DFT results

[PET-OMat-S (machine-learned potential)] YbCuAs₂ (P4/nmm, no. 129): V/N = 18.3 Å3/atom; vs observed: volume 17.98 Å³/atom (diffraction)
[DFT (r2SCAN)] YCoGe2 (Cmcm), (100) surface, 4.1 Å film: electron work function = 3.58 eV
[hybrid DFT (HSE06)] Ta₂VO₆ (C2/m, no. 12), (010) facet, film 3.7 angstroms in thickness: average nearest-neighbour interatomic distance = 1.861 Å, height difference between the highest and lowest nuclei in the film = 2.222 Å, shortest interatomic distance = 1.801 Å
[rev-vdW-DF2] MgGa (P-6m2, no. 187) (remark: doubtful: it includes the strain energy of another functional's geometry): formation energy from the elements = -0.05 eV per atom; vs observed: MgGa (I41/a): formation enthalpy -26 kJ/mol, or -0.13474 eV/atom (referred to solid Mg and solid Ga)
[SOGGA] YRu₂CP (Cmcm, no. 63), (100) facet, film 3.7 angstroms in thickness (remark: doubtful: it includes the strain energy of another functional's geometry): γ_surf = 2.16 J/m2
[hybrid DFT (HSE06)] Hg₂ZnSTe₂ (I-4m2, no. 119), chlorine at the sulfur position, 1 out of 5 (remark: doubtful): substitutional energy = 0.14 eV
[DFT (r2SCAN)] AcOCl (actinium oxychloride) (P4/nmm, no. 129): one-third of the trace of the high-frequency dielectric tensor = 3.770, static refractive index n(0) averaged over directions = 1.942, birefringence (ne − no) = -0.036
[DFT (r2SCAN)] KIrF6 (R-3m), (11-20) surface, 3.8 Å film: E_vac − E_CBM = 6.75 eV
[hybrid DFT (HSE06)] CrTi2ZrN4 (R3m), C substituting for N (next to 3 Cr and 3 Ti), 1 in 16 (remark: doubtful: it includes the strain energy of another functional's geometry): substitutional energy = 1.42 eV
[DFT (r2SCAN)] Sc₂CoPt₃Si₄ (P-4m2, no. 115), arsenic at the silicon position (site 3 of 3), 1 out of 16: substitutional energy = 0.58 eV
[MACE-MPA-0+D3(BJ) (machine-learned potential)] Hg₂SO₄ (mercurous sulfate) (P2/c, no. 13), neutral sulfur vacancy, 28-atom supercell, referenced to the pure elements: formation enthalpy = 7.81 eV
[DFT (r2SCAN)] Sc₂PtPdGa₄, film with its surfaces parallel to the (010) planes, ≈8-Å-thick layer with the outermost Ga substituted by In, indices in the ordered crystal's lattice basis: electron work function = 4.31 eV